Computed values

Crystal, Symmetry, Functional, Result, experiment
hexagonal close-packed Al, -, PBE, calculated density 2.695 g/cm3; average nearest-neighbor distance 2.839 Å; a-axis lattice constant 2.839 Å; c-axis lattice parameter 4.764 Å; mean distance d_avg of the 12 nearest atoms from the Al site 2.865 Å, "Al (Fm-3m): density = 2.69 g/cm³ (298 K, pure)"
spinel In₂S₄Zn, -, PBEsol, calculated density 4.751 g/cm3; average nearest-neighbor distance 2.431 Å; a-axis lattice constant 10.58 Å; mean distance d_avg of the 4 nearest atoms from the Zn site 2.362 Å, "density = 4.74 g/cm³ (spinel, prepared at 40 kbar and 670 K, quenched), a = 10.622 Å"
Ti2CN, Cmmm, r²SCAN, calculated density 5.148 g/cm3; average nearest-neighbor distance 2.140 Å, -
Cu₄Ga₂Zr₃, P6̄2m, PBEsol, calculated density 7.864 g/cm3; average nearest-neighbor distance 2.529 Å; a-axis lattice constant 6.425 Å; c-axis lattice parameter 3.942 Å; mean distance d_avg of the 9 nearest atoms from the Ga site 2.688 Å, -